At the DFT (PBEsol) level, Co4CuPt3Ni6 in P1, no. 1 shows a mean distance from Cu to its 12 nearest neighbours of 2.524 Å.
According to r2SCAN meta-GGA, Sc3InGaN5 in Imm2, no. 44 has a hole mass (harmonic mean over directions) of 0.519 m_e.
At the r2SCAN meta-GGA level, the Mg4In2N(110) surface in I41/amd, no. 141 (4.6 Å film) shows a mean distance to the nearest neighbour of 2.309 Å, a distance between the film's outermost nuclei of 3.850 Å and a shortest distance between two atoms of 1.966 Å.
According to HSE06 hybrid DFT, F on the C site (site 1 of 3) in Ti3MoC3N in R3m, no. 160 (1 in 12) has a density of states within about 0.4 eV of the Fermi level of 0.264 states/eV per atom.
According to r2SCAN+D3(BJ), HgInTeI in P3m1, no. 156 has a lattice constant a of 4.324 Å, a lattice constant c of 9.080 Å, a density of 6.435 g/cm³, a mean distance to the nearest neighbour of 2.796 Å and a mean distance from In to its 4 nearest neighbours of 2.794 Å.
At the DFT (PBEsol) level, Re substituting for Ta (site 2 of 2) in Ta3N5 in Cmcm (1 in 18) (remark: doubtful: the moment doesn't fit the electron count, so bands are partly filled on this k-mesh) shows a net spin moment of the cell of 1.774 μB and a largest spin moment on one atom of 0.618 μB.
At the HSE06 hybrid DFT level, Ta8Ag in C2/m, no. 12 shows a density of states within about 0.4 eV of the Fermi level of 0.690 states/eV per atom.
According to HISS, a neutral N interstitial in Zr4AsN2S in P-6m2, no. 187 (32-atom cell) has a density of states within about 0.4 eV of the Fermi level of 0.328 states/eV per atom.
At the vdW-DF-cx level, the AlBN2(11-20) surface in R3m, no. 160 (7.1 Å film) (remark: doubtful: it includes the strain energy of another functional's geometry) shows a surface energy of 1.91 J/m².
At the N12-SX level, the (010) surface of CdZn4Se3Te2 in Imm2 (4.2 Å film) shows a calculated band gap of 2.58 eV.
At the HSE06 hybrid DFT level, a neutral In vacancy in Au2Zn2In in P4/mbm (30-atom cell, from the pure elements) (remark: doubtful: it includes the strain energy of another functional's geometry) shows a defect formation energy of 0.04 eV.
In the lab, CaMoO4 (I41/a) shows a band gap of 4.5 eV (tetragonal scheelite, single crystal, optical absorption). According to GW (G0W0 from r2SCAN), scheelite-type calcium molybdate has a calculated widest gap near the Fermi level of 5.791 eV and a calculated gap between filled and empty levels of 5.791 eV.
At the DFT (PBEsol) level, InPd4Bi2Sb in Imm2 shows a volume of 20.9 Å³ per atom.
At the HSE06 hybrid DFT level, Na on the Ba site in BaScCuTe3 in Cmcm, no. 63 (1 in 6) (remark: doubtful: it includes the strain energy of another functional's geometry) shows a substitution energy of 2.72 eV.
According to SOGGA, the Cd3HgZnS5(11-20) surface in R3m, no. 160 (6.1 Å film) has an electron affinity of 4.15 eV.
At the r2SCAN meta-GGA level, the Au5Cu(110) surface in P4/mmm, no. 123 (6.1 Å film) (remark: doubtful) shows a density of states within about 0.2 eV of the Fermi level of 0.333 states/eV per atom.